1. MgFeAlO$_{4}$ (space group #74), neutral Al-on-Mg antisite (Al$_\text{Mg}$), 28-site supercell: LC-ωPBE (remark: doubtful) maximum atom-resolved spin moment 4.108 μ_B
2. NbW3S8 (space group Pm), Bi substituting for S (site 7 of 8), 1 in 32: r2SCAN+D3(BJ) average DOS within approximately ±0.4 eV of the Fermi level 0.253 states/eV per atom
3. CoPtSi (space group F-43m): PBEsol lattice parameter a 5.451 Å, ρ 11.57 g/cc, average nearest-neighbour interatomic distance 2.360 Å, minimum distance between any two atoms 2.360 Å
4. ordered HfS$_{0.5}$Se$_{1.5}$ (space group #10), freestanding sheet, 2 ML: LDA EA 5.39 eV
5. YRhAu$_{2}$ (space group #119): PET-MAD-S 1.6 (machine-learned potential) V/N 18.5 Å³ per atom
6. AgAl (space group P21/m), (001) surface, 13.3 Å film: r2SCAN surface energy per unit area 0.99 J/m2
7. TiPt$_{2}$Cu (space group #123), (1 1 0)-oriented surface, film thickness 9.1 Å: PBEsol WF 4.85 eV
8. La$_{12}$PdAuIn$_{4}$ (space group #189): PBEsol V/N 30.1 Å³ per atom
9. Y$_{2}$Pt$_{3}$Pd$_{3}$ (space group #47), substitutional Zn on the Pt site (Zn$_\text{Pt}$) (site 3 of 3), sublattice concentration 1/12: PBEsol average DOS within approximately ±0.4 eV of the Fermi level 0.540 states/eV per atom
10. D022 VPd$_{3}$ (space group #139), (1 0 0)-oriented surface, film thickness 3.8 Å: PBEsol+SOC (remark: not the ground state) average DOS within approximately ±0.2 eV of the Fermi level 1.183 states/eV per atom, maximum atom-resolved spin moment 1.173 μ_B, largest orbital moment magnitude on any atom 0.020 μ_B
11. skippenite (Bi2Se2Te) (space group R-3m), Lu substituting for Bi, 25% Lu: HSE06+D3 computed largest gap near E$_{F}$ 1.573 eV, computed HOMO-LUMO energy gap ΔE$_{HL}$ 1.573 eV [experiment: undoped Bi2Se2Te (alloy, R-3m): band gap = 0.25 eV (ARPES at 10-80 K)]
12. Pd2AuZn, (110) film, about 9 Å thick, with Mg for the outermost Au: PBEsol (remark: doubtful) WF 4.23 eV
13. MnGa12 (space group Im-3), Cu substituting for Mn, 1 in 4: r2SCAN average DOS within approximately ±0.4 eV of the Fermi level 0.357 states/eV per atom, spin polarization near the Fermi level -12.64 %
14. BaMn2As2 (space group I4/mmm), Y substituting for Ba, 1 in 5: PBEsol lattice parameter a 3.976 Å, cell parameter along the c axis 12.72 Å, average distance from the dopant site to its 20 nearest neighbors 3.607 Å, atomic volume change ΔΩ/Ω$_{0}$ -3.991 %
15. Mg$_{2}$Cd$_{4}$S$_{3}$Se$_{3}$ (space group #10), substitutional As on the Se site (As$_\text{Se}$) (next to 2 Cd and 4 Mg), sublattice concentration 1/6: HSE06 (remark: doubtful: it includes the strain energy of another functional's geometry) ΔE$_{sub}$ 2.58 eV
16. TaCrGaC (space group P-3m1), (11-20) surface, 6.0 Å film: PBEsol net magnetic moment μ 0.26 μ_B/atom
17. RbAg$_{3}$Se$_{2}$ (space group #164): AM05 m$_{e}$* 0.38 m_e
18. Cd4HgZn3Se8 (space group P3m1), As substituting for Se (site 4 of 8), 1 in 24: PBEsol (remark: doubtful) net spin magnetisation per cell 0.385 μ_B, maximum atom-resolved spin moment 0.086 μ_B
19. CoNi$_{2}$Al$_{2}$ (space group #166), (0001)-oriented surface, film thickness 9.7 Å: r2SCAN average nearest-neighbour interatomic distance 2.434 Å, slab thickness between the outermost nuclei 7.686 Å, minimum distance between any two atoms 2.422 Å
20. NaTl$_{2}$AlF$_{6}$ (space group #225), (1 1 0)-oriented surface, film thickness 8.8 Å: LDA ionization energy 7.08 eV
21. CdZn$_{2}$STe$_{2}$ (space group #119): GW (G0W0@r2SCAN) computed largest gap near E$_{F}$ 1.686 eV, computed HOMO-LUMO energy gap ΔE$_{HL}$ 1.686 eV
22. SrPd$_{2}$InSn (space group #129), (1 0 0)-oriented surface, film thickness 4.7 Å: HSE06 average DOS within approximately ±0.2 eV of the Fermi level 0.501 states/eV per atom
23. TiCo2Pt (space group P42/mmc), neutral Co vacancy (site 2 of 2), 32-atom cell: PBEsol mean outward NN displacement Δr around the defect -0.005 Å, maximum host-atom displacement 0.046 Å
24. Ca$_{4}$Cu$_{3}$Al (space group #25), substitutional Pt on the Cu site (Pt$_\text{Cu}$) (site 1 of 3), sublattice concentration 1/12: HSE06 ΔE$_{sub}$ -2.00 eV